Relaxed structures from a DFT study of interstitial Mn in Sb2Te3 (R-3m)

They can include metastable forms and reference structures, such as a clean host or a free molecule. Learned potentials proposed many of the starting structures, and made any amorphous part.

A periodic cell (MnSb38Te57, charge +1, atomic moments summing to 3.9 μB), relaxed in r2SCAN+rVV10:
96
Lattice="-4.2864 9.8991 -10.3073 -15.0026 3.7122 0 -4.2864 12.3739 10.3073" pbc="T T T"
Sb -12.873 12.343 -8.364
Sb -8.569 12.329 -8.375
Sb -17.161 12.373 -8.361
Te -4.294 7.415 -6.664
Te -15.015 11.128 -6.659
Te -10.716 11.122 -6.663
Te -6.427 11.122 -6.661
Te -17.144 14.838 -6.659
Te -12.865 14.789 -6.657
Te -8.594 14.856 -6.636
Te -12.861 17.108 -3.806
Te -10.721 6.196 -3.723
Te -6.426 6.199 -3.714
Te -17.141 9.906 -3.703
Te -12.856 9.899 -3.717
Te -8.565 9.888 -3.721
Te -4.285 9.883 -3.718
Te -15.021 13.585 -3.696
Te -10.701 13.593 -3.707
Te -6.435 13.6 -3.73
Te -17.158 17.312 -3.719
Te -8.57 17.315 -3.717
Sb -12.861 19.83 -2.086
Sb -12.866 4.961 -1.999
Sb -8.58 4.958 -2.042
Sb -4.28 4.99 -1.997
Sb -14.982 8.675 -2
Sb -10.716 8.659 -2.023
Sb -6.431 8.661 -2.01
Sb -17.168 12.362 -2.004
Sb -12.87 12.377 -2.025
Sb -8.575 12.364 -2.028
Sb -19.302 16.082 -2.041
Sb -15.048 16.081 -2.007
Sb -10.655 16.066 -1.974
Sb -6.438 16.083 -2.019
Sb -17.19 19.775 -1.964
Sb -8.537 19.773 -1.988
Te -15 18.556 -0.053
Te -21.439 22.274 -0.054
Te -10.715 3.72 -0.02
Te -6.432 3.718 -0.025
Te -2.142 3.722 -0.031
Te -12.852 7.433 -0.019
Te -8.576 7.42 -0.031
Te -4.299 7.433 -0.005
Te -15.004 11.139 -0.001
Te -10.727 11.14 -0.027
Te -6.425 11.143 -0.023
Te -12.861 14.846 -0.02
Te -8.572 14.839 -0.04
Te -17.159 14.853 -0.021
Te -19.297 18.554 -0.041
Te -10.712 18.556 -0.048
Te -17.146 22.258 -0.046
Te -12.857 22.304 -0.029
Sb -8.59 9.895 1.831
Sb -10.7 6.14 1.939
Sb -12.901 9.93 1.944
Sb -10.766 13.613 1.932
Sb -8.599 17.323 1.923
Sb -17.1 17.35 1.912
Sb -15.003 21.042 1.948
Sb -6.441 6.14 1.968
Sb -14.998 6.184 1.953
Sb -17.185 9.92 1.994
Sb -4.28 9.951 1.962
Sb -15.009 13.626 1.952
Sb -6.401 13.595 2.007
Sb -12.854 17.328 1.954
Sb -19.284 21.029 1.966
Sb -10.711 21.027 1.951
Te -15.002 16.109 3.648
Te -10.725 16.093 3.643
Te -17.14 19.812 3.643
Te -12.861 19.805 3.647
Te -15.014 8.665 3.658
Te -10.683 8.678 3.665
Te -6.47 8.675 3.666
Te -8.585 12.343 3.671
Te -17.154 12.399 3.668
Te -12.884 12.397 3.656
Te -19.266 16.112 3.67
Te -6.427 16.09 3.657
Mn -8.534 9.808 5.443
Te -6.327 11.222 6.526
Te -15.004 11.135 6.599
Te -10.792 11.201 6.562
Te -17.135 14.855 6.604
Te -12.848 14.868 6.598
Te -8.568 14.888 6.606
Te -19.284 18.588 6.61
Sb -14.995 13.608 8.285
Sb -10.692 13.677 8.333
Sb -6.437 13.697 8.335
Te -19.289 16.088 10.272

A periodic cell (MnSb38Te57, charge +2, atomic moments summing to 4.5 μB), relaxed in r2SCAN+rVV10:
96
Lattice="-4.2864 9.8991 -10.3073 -15.0026 3.7122 0 -4.2864 12.3739 10.3073" pbc="T T T"
Te -4.292 9.896 -10.302
Sb -17.157 12.37 -8.333
Sb -12.872 12.35 -8.325
Sb -8.571 12.391 -8.276
Te -4.281 7.414 -6.61
Te -15.01 11.133 -6.625
Te -10.723 11.142 -6.604
Te -6.416 11.148 -6.61
Te -17.139 14.846 -6.642
Te -12.868 14.83 -6.634
Te -8.593 14.863 -6.628
Te -10.733 6.171 -3.707
Te -6.428 6.18 -3.709
Te -17.143 9.902 -3.688
Te -12.871 9.91 -3.708
Te -8.573 9.894 -3.724
Te -4.282 9.895 -3.712
Te -15.016 13.629 -3.689
Te -10.713 13.631 -3.694
Te -6.427 13.617 -3.713
Te -17.151 17.325 -3.7
Te -8.554 17.316 -3.675
Te -12.851 17.348 -3.639
Sb -12.872 4.945 -1.979
Sb -8.579 4.928 -2.039
Sb -4.28 4.972 -1.987
Sb -14.993 8.667 -1.983
Sb -10.733 8.658 -2.038
Sb -6.436 8.651 -2.028
Sb -17.174 12.37 -1.995
Sb -12.877 12.403 -2.032
Sb -8.576 12.373 -2.031
Sb -19.295 16.089 -2.034
Sb -15.057 16.103 -1.974
Sb -6.423 16.078 -1.982
Sb -10.637 16.083 -1.934
Sb -17.169 19.77 -1.949
Sb -8.525 19.763 -1.942
Sb -12.844 19.801 -1.743
Te -10.716 3.705 0.004
Te -6.433 3.71 -0.004
Te -2.147 3.719 -0.012
Te -12.854 7.429 -0.014
Te -8.58 7.404 -0.041
Te -4.297 7.437 -0.01
Te -15.007 11.144 0.003
Te -10.735 11.146 -0.039
Te -6.419 11.146 -0.033
Te -8.566 14.837 -0.016
Te -17.155 14.859 -0.004
Te -12.868 14.854 0.009
Te -19.282 18.549 0
Te -15.017 18.55 0.029
Te -10.703 18.549 0.031
Te -21.43 22.265 -0.009
Te -17.142 22.26 0.004
Te -12.86 22.294 0.031
Sb -8.592 9.894 1.743
Sb -10.707 6.122 1.937
Sb -6.473 6.138 1.946
Sb -12.91 9.933 1.936
Sb -4.268 9.924 1.944
Sb -10.796 13.612 1.931
Sb -14.992 6.191 1.968
Sb -17.161 9.927 1.98
Sb -15.008 13.618 1.979
Sb -6.38 13.591 1.972
Sb -17.144 17.319 2.031
Sb -12.859 17.321 2.024
Sb -8.558 17.292 2.024
Sb -19.266 21.038 1.988
Sb -15.002 21.046 2.022
Sb -10.701 21.04 2.026
Te -10.695 8.676 3.636
Te -6.453 8.665 3.638
Te -8.583 12.347 3.636
Te -15.006 8.678 3.664
Te -17.163 12.382 3.676
Te -12.879 12.38 3.672
Te -19.287 16.081 3.696
Te -15.007 16.079 3.709
Te -10.722 16.064 3.687
Te -6.423 16.068 3.683
Te -17.154 19.804 3.706
Te -12.86 19.803 3.715
Mn -8.568 9.898 5.162
Te -14.988 11.125 6.624
Te -17.145 14.83 6.636
Te -12.842 14.832 6.618
Te -8.566 14.866 6.627
Te -19.3 18.562 6.633
Te -10.698 11.131 6.661
Te -6.45 11.124 6.669
Sb -14.989 13.583 8.319
Sb -10.676 13.655 8.351
Sb -6.443 13.678 8.367

A periodic cell (MnSb20Te30, charge +2, atomic moments summing to 4.5 μB), relaxed in r2SCAN+rVV10 with forces of up to 0.16 eV/Å left:
51
Lattice="10.7161 -3.7122 0 -4.2864 2.4748 -10.3073 0 14.8487 0" pbc="T T T"
Te -0.007 2.459 -10.306
Mn 6.43 11.054 -9.363
Sb 0.015 4.953 -8.361
Sb -2.138 8.582 -8.357
Sb 6.426 1.245 -8.333
Sb 2.14 1.256 -8.348
Sb 4.261 4.878 -8.349
Sb 6.415 8.358 -8.309
Sb 2.116 8.615 -8.329
Sb -0.029 12.34 -8.325
Sb 4.097 12.49 -8.198
Sb -1.994 16.196 -8.177
Te 4.246 0.074 -6.572
Te 2.114 3.719 -6.631
Te 6.405 3.701 -6.638
Te -2.145 3.791 -6.574
Te -0.026 7.41 -6.63
Te 4.225 7.362 -6.609
Te -2.16 11.072 -6.619
Te 2.063 11.116 -6.586
Te 6.383 11.142 -6.61
Te 0.017 14.838 -6.584
Te -0.009 9.825 -3.761
Te 6.446 -1.256 -3.708
Te 0.012 2.412 -3.707
Te 8.581 2.426 -3.717
Te 4.305 2.452 -3.694
Te 2.154 6.129 -3.719
Te 6.428 6.159 -3.688
Te 4.271 9.885 -3.713
Te 8.529 9.895 -3.748
Te 2.175 13.596 -3.748
Sb -0.035 12.361 -2.222
Sb -0.002 4.884 -2.054
Sb 8.52 -2.484 -1.992
Sb 2.153 1.234 -2.005
Sb 6.431 1.235 -2.001
Sb 4.28 4.937 -1.983
Sb 8.557 4.912 -2.019
Sb 2.136 8.61 -2.033
Sb 6.368 8.658 -2.012
Sb 4.28 12.392 -2.013
Te 8.485 7.365 -0.053
Te 2.213 11.073 -0.065
Te -0.013 0.019 -0.035
Te 8.563 -0.032 -0.006
Te 10.701 3.646 -0.019
Te 2.13 3.678 -0.019
Te 6.42 3.702 -0.011
Te 4.268 7.414 -0.018
Te 6.398 11.129 -0.001

A periodic cell (MnSb20Te30, charge +2, atomic moments summing to 4.5 μB), relaxed in r2SCAN+rVV10 with forces of up to 0.13 eV/Å left:
51
Lattice="10.7161 -3.7122 0 -4.2864 2.4748 -10.3073 0 14.8487 0" pbc="T T T"
Te 6.339 -1.209 -10.254
Te 4.299 2.446 -10.299
Te 0.119 2.515 -10.261
Te -2.133 6.216 -10.288
Te -4.274 9.89 -10.297
Te 4.284 9.875 -10.305
Te -2.135 13.516 -10.292
Te 2.181 13.577 -10.303
Sb 2.199 1.2 -8.293
Sb 6.433 1.253 -8.295
Sb 4.298 4.925 -8.341
Sb 0.014 4.951 -8.281
Sb 2.141 8.625 -8.322
Sb 6.414 8.614 -8.31
Sb -2.146 8.68 -8.252
Sb 0.053 12.333 -8.339
Sb 4.28 12.315 -8.29
Sb -2.117 16.049 -8.082
Te 4.299 -0.025 -6.598
Te -2.141 3.737 -6.563
Te 2.145 3.702 -6.625
Te 6.415 3.732 -6.593
Te -0.014 7.443 -6.588
Te 4.264 7.404 -6.622
Te 2.122 11.109 -6.605
Te 6.398 11.101 -6.566
Te -2.155 11.161 -6.611
Te 0.038 14.803 -6.576
Te 6.496 -1.258 -3.735
Te 0.011 2.49 -3.695
Te 4.336 2.474 -3.711
Te 8.606 2.457 -3.687
Te 2.168 6.142 -3.695
Te 6.459 6.146 -3.679
Te 0 9.787 -3.744
Te 4.333 9.791 -3.744
Te 8.556 9.87 -3.725
Te 2.184 13.589 -3.632
Sb -0.136 12.232 -2.122
Sb 4.467 12.221 -2.093
Sb 8.584 -2.478 -2.006
Sb 6.461 1.255 -2.005
Sb 2.143 1.489 -1.995
Sb 4.313 4.965 -1.983
Sb 2.153 8.601 -2.024
Sb 6.432 8.601 -1.954
Sb 8.562 4.914 -1.948
Sb -0.012 4.979 -1.95
Mn 2.167 13.655 -0.802
Te 6.437 3.681 -0.003
Te 4.293 7.405 -0.012

A periodic cell (MnSb20Te30, charge +2, atomic moments summing to 4.4 μB), relaxed in r2SCAN+rVV10 with forces of up to 0.19 eV/Å left:
51
Lattice="10.7161 -3.7122 0 -4.2864 2.4748 -10.3073 0 14.8487 0" pbc="T T T"
Te 0.016 2.507 -10.281
Te -2.137 6.162 -10.281
Te -0.024 9.896 -10.306
Te 4.314 9.885 -10.286
Te 2.166 13.602 -10.281
Te -4.275 17.29 -10.304
Sb 2.078 8.734 -8.463
Sb 4.322 4.746 -8.404
Sb 6.566 8.711 -8.355
Sb 6.453 1.164 -8.325
Sb -2.102 8.611 -8.261
Sb 0.037 12.345 -8.31
Sb 4.302 12.358 -8.307
Sb -2.133 16.079 -8.325
Sb 2.111 1.158 -8.235
Sb 0.016 4.958 -8.23
Te 4.289 7.376 -6.947
Te 4.282 -0.008 -6.596
Te -2.151 3.708 -6.594
Te 2.153 3.693 -6.612
Te 6.415 3.666 -6.626
Te -0.008 7.446 -6.595
Te -2.132 11.132 -6.609
Te 2.141 11.124 -6.627
Te 6.446 11.137 -6.62
Te -0.027 14.832 -6.584
Mn 4.285 7.413 -4.311
Te 6.44 -1.275 -3.683
Te 0.003 2.434 -3.677
Te 4.303 2.446 -3.683
Te 2.069 6.086 -3.664
Te 8.607 9.825 -3.696
Te 0.02 9.863 -3.656
Te 8.615 2.435 -3.63
Te 6.525 6.12 -3.643
Te 4.346 9.993 -3.642
Te 2.194 13.595 -3.648
Sb 8.569 -2.558 -2.038
Sb 2.121 1.233 -1.967
Sb 6.435 1.235 -2.029
Sb 2.121 8.684 -1.989
Sb 0.039 12.362 -1.984
Sb 4.308 4.855 -1.904
Sb 6.49 8.662 -1.894
Sb -0.125 4.799 -1.813
Sb 8.714 4.83 -1.794
Sb 4.308 12.564 -1.805
Te 8.542 -0.114 -0.016
Te 6.426 3.678 -0.004
Te 0.035 7.388 -0.007
Te 2.184 11.135 -0.003

A periodic cell (MnSb20Te30, charge +2, net moment 5 μB), relaxed in HSE06:
51
Lattice="10.7161 -3.7122 0 -4.2864 2.4748 -10.3073 0 14.8487 0" pbc="T T T"
Te -0.017 9.923 -10.28
Te 2.14 13.65 -10.276
Sb 6.464 8.673 -8.544
Sb 2.098 8.731 -8.373
Sb 4.257 12.393 -8.356
Sb -2.082 16.118 -8.407
Sb 6.43 1.176 -8.346
Sb 2.165 1.277 -8.301
Sb 4.307 4.911 -8.348
Sb 0.015 4.985 -8.336
Sb -2.187 8.563 -8.329
Sb 0.048 12.469 -8.345
Te 4.271 0.02 -6.667
Te -2.144 3.722 -6.692
Te 6.399 3.682 -6.675
Te 2.15 3.757 -6.663
Te -0.027 7.463 -6.671
Te 4.293 7.456 -6.709
Te -2.191 11.174 -6.727
Te 2.102 11.192 -6.673
Te 6.435 11.15 -6.736
Te -0.008 14.907 -6.673
Mn 6.438 8.665 -5.148
Te -0.003 2.467 -3.662
Te 8.592 2.487 -3.662
Te 2.151 6.165 -3.656
Te 0.04 9.884 -3.662
Te 2.17 13.611 -3.66
Te 6.463 -1.165 -3.645
Te 4.29 2.503 -3.633
Te 6.425 6.201 -3.595
Te 4.332 9.902 -3.607
Te 8.564 9.912 -3.614
Sb 8.556 -2.383 -1.957
Sb 2.131 1.239 -1.994
Sb 6.429 1.333 -1.976
Sb -0.017 4.95 -2.033
Sb 8.609 4.964 -1.973
Sb 2.096 8.609 -1.985
Sb 0.042 12.346 -1.967
Sb 4.335 12.508 -1.998
Sb 4.225 4.953 -1.911
Sb 6.397 8.691 -1.787
Te 0.003 7.422 -0.058
Te 4.3 0.028 -0.019
Te 8.575 0.02 -0.007
Te 2.133 3.718 0.001
Te 6.44 3.751 0
Te 8.571 7.443 -0.013
Te 10.707 11.136 -0.017
Te 2.158 11.154 -0.05

A periodic cell (MnSb20Te30, charge +1, net moment 4 μB), relaxed in HSE06:
51
Lattice="10.7161 -3.7122 0 -4.2864 2.4748 -10.3073 0 14.8487 0" pbc="T T T"
Te 0.007 2.523 -10.294
Te 0.006 9.928 -10.29
Te 2.139 13.689 -10.256
Sb 6.402 8.69 -8.522
Sb 2.176 1.197 -8.362
Sb 6.448 1.217 -8.358
Sb -2.164 8.621 -8.388
Sb 2.061 8.753 -8.441
Sb -2.107 16.112 -8.371
Sb 4.289 4.935 -8.251
Sb 0.05 5.001 -8.288
Sb 0.038 12.44 -8.337
Sb 4.301 12.366 -8.345
Te 4.292 -0.011 -6.688
Te 6.412 3.645 -6.669
Te -2.141 3.728 -6.671
Te -0.039 7.507 -6.678
Te 4.305 7.478 -6.672
Te 6.43 11.127 -6.691
Te -2.199 11.171 -6.716
Te 2.106 11.171 -6.682
Te -0.003 14.889 -6.662
Te 2.143 3.807 -6.616
Mn 6.463 8.437 -4.925
Te 6.442 5.815 -3.859
Te 0.008 2.478 -3.651
Te 8.607 2.451 -3.654
Te 2.156 6.187 -3.673
Te 0.02 9.904 -3.676
Te 8.596 9.981 -3.658
Te 2.173 13.623 -3.652
Te 6.453 -1.166 -3.632
Te 4.276 2.487 -3.623
Te 4.312 9.983 -3.622
Sb 2.135 1.27 -1.983
Sb 6.434 1.324 -1.961
Sb 0.021 4.979 -1.999
Sb 8.558 4.96 -2.026
Sb 2.038 8.648 -1.986
Sb 6.405 8.81 -1.985
Sb 8.574 -2.33 -1.923
Sb 4.266 4.96 -1.934
Sb 0.027 12.387 -1.931
Sb 4.304 12.559 -1.949
Te 8.578 0.035 -0.004
Te 2.154 3.716 -0.013
Te 6.438 3.751 -0.007
Te -0.003 7.437 -0.047
Te 8.561 7.434 -0.038
Te 10.706 11.123 -0.017
Te 2.136 11.157 -0.04

A periodic cell (MnSb20Te30, charge +2, net moment 5 μB), relaxed in DD-RSH-CAM:
51
Lattice="10.7161 -3.7122 0 -4.2864 2.4748 -10.3073 0 14.8487 0" pbc="T T T"
Te -0.026 9.926 -10.284
Te 2.142 13.659 -10.284
Sb 6.463 8.673 -8.538
Sb 2.088 8.733 -8.373
Sb 4.248 12.402 -8.356
Sb -2.076 16.126 -8.408
Sb 6.429 1.179 -8.338
Sb 2.164 1.278 -8.294
Sb 4.304 4.903 -8.349
Sb 0.015 4.987 -8.328
Sb -2.184 8.556 -8.331
Sb 0.058 12.471 -8.346
Te -2.144 3.723 -6.662
Te 4.263 7.44 -6.707
Te -2.162 11.157 -6.729
Te 6.435 11.182 -6.734
Te 4.27 0.023 -6.637
Te 6.398 3.684 -6.649
Te 2.147 3.758 -6.634
Te -0.028 7.464 -6.641
Te 2.101 11.19 -6.643
Te -0.013 14.908 -6.645
Mn 6.438 8.665 -5.149
Te 6.465 -1.167 -3.671
Te -0.001 2.466 -3.691
Te 4.291 2.501 -3.662
Te 8.592 2.484 -3.693
Te 2.158 6.165 -3.685
Te 0.041 9.885 -3.692
Te 2.172 13.61 -3.69
Te 6.424 6.167 -3.597
Te 4.303 9.919 -3.607
Te 8.593 9.93 -3.616
Sb 8.56 -2.376 -1.956
Sb 2.131 1.238 -2.001
Sb 6.43 1.331 -1.983
Sb -0.016 4.95 -2.039
Sb 8.618 4.956 -1.973
Sb 2.086 8.607 -1.984
Sb 0.051 12.343 -1.966
Sb 4.332 12.514 -1.996
Sb 4.219 4.946 -1.909
Sb 6.398 8.691 -1.793
Te 4.306 0.04 -0.018
Te 8.575 0.021 -0.007
Te 2.126 3.706 0
Te 6.44 3.751 0
Te 0.002 7.413 -0.049
Te 8.572 7.443 -0.013
Te 10.708 11.136 -0.017
Te 2.168 11.151 -0.046

A periodic cell (MnSb20Te30, charge +1, net moment 4 μB), relaxed in DD-RSH-CAM:
51
Lattice="10.7161 -3.7122 0 -4.2864 2.4748 -10.3073 0 14.8487 0" pbc="T T T"
Te -2.157 6.183 -10.296
Te -0.031 9.922 -10.287
Te 2.142 13.657 -10.292
Sb 6.47 8.678 -8.549
Sb 6.433 1.19 -8.35
Sb 4.308 4.918 -8.372
Sb 0.004 4.985 -8.352
Sb 2.092 8.719 -8.368
Sb 4.259 12.389 -8.354
Sb -2.059 16.121 -8.41
Sb 2.181 1.295 -8.258
Sb -2.193 8.569 -8.339
Sb 0.056 12.459 -8.333
Te -2.136 3.721 -6.672
Te 6.394 3.679 -6.663
Te -0.033 7.449 -6.663
Te 4.261 7.43 -6.702
Te -2.164 11.159 -6.718
Te 6.44 11.173 -6.729
Te 4.284 0.013 -6.635
Te 2.144 3.764 -6.635
Te 2.108 11.174 -6.642
Te -0.008 14.896 -6.639
Mn 6.422 8.669 -5.151
Te 6.471 -1.179 -3.661
Te 0.009 2.462 -3.675
Te 4.298 2.492 -3.662
Te 8.597 2.482 -3.69
Te 2.155 6.175 -3.685
Te 0.029 9.887 -3.699
Te 2.169 13.622 -3.673
Te 6.422 6.167 -3.61
Te 4.304 9.919 -3.6
Te 8.591 9.937 -3.622
Sb 2.137 1.247 -1.991
Sb 6.434 1.323 -1.98
Sb -0.022 4.955 -2.037
Sb 8.596 4.97 -1.987
Sb 2.073 8.625 -1.993
Sb 0.024 12.362 -1.972
Sb 4.325 12.517 -1.994
Sb 8.566 -2.391 -1.941
Sb 4.229 4.963 -1.936
Sb 6.381 8.718 -1.767
Te 4.316 0.033 -0.017
Te 8.579 0.017 -0.001
Te 6.44 3.752 -0.008
Te -0.003 7.409 -0.038
Te 8.572 7.44 -0.014
Te 2.167 11.146 -0.036
Te -0.002 14.836 -0.02

A periodic cell (MnSb20Te30, charge +1, net moment 4 μB), relaxed in DD-RSH-CAM with forces of up to 0.15 eV/Å left:
51
Lattice="10.7161 -3.7122 0 -4.2864 2.4748 -10.3073 0 14.8487 0" pbc="T T T"
Te 4.296 2.497 -10.305
Te -2.145 6.175 -10.301
Te -0.026 9.928 -10.296
Te 2.143 13.656 -10.303
Sb 6.468 8.666 -8.547
Sb 6.439 1.196 -8.357
Sb 4.31 4.922 -8.374
Sb 2.09 8.718 -8.365
Sb -2.07 16.128 -8.399
Sb 2.178 1.298 -8.257
Sb 0.016 4.981 -8.345
Sb -2.193 8.557 -8.332
Sb 0.04 12.447 -8.339
Sb 4.266 12.379 -8.343
Te -2.135 3.726 -6.666
Te 6.399 3.683 -6.653
Te 4.26 7.443 -6.694
Te -0.033 7.467 -6.651
Te -2.18 11.158 -6.725
Te 6.437 11.169 -6.718
Te 4.281 0.009 -6.645
Te 2.151 3.763 -6.635
Te 2.101 11.175 -6.646
Te -0.005 14.895 -6.646
Mn 6.412 8.646 -5.12
Te 6.464 -1.177 -3.658
Te 0.014 2.469 -3.681
Te 4.299 2.485 -3.658
Te 8.609 2.473 -3.685
Te 6.43 6.099 -3.673
Te 2.16 6.175 -3.693
Te 0.028 9.894 -3.706
Te 2.169 13.62 -3.677
Te 4.302 9.939 -3.589
Te 8.589 9.943 -3.622
Sb 8.566 -2.387 -1.954
Sb 2.127 1.249 -1.992
Sb 6.435 1.32 -1.969
Sb -0.008 4.957 -2.029
Sb 4.243 4.963 -1.962
Sb 8.588 4.961 -2.003
Sb 2.08 8.643 -2.007
Sb 0.017 12.368 -1.975
Sb 4.313 12.52 -1.988
Sb 6.382 8.734 -1.719
Te 4.31 0.049 -0.003
Te 6.444 3.754 -0.007
Te 0.001 7.412 -0.04
Te 8.57 7.441 -0.02
Te 2.159 11.148 -0.038
Te -0.004 14.837 -0.017
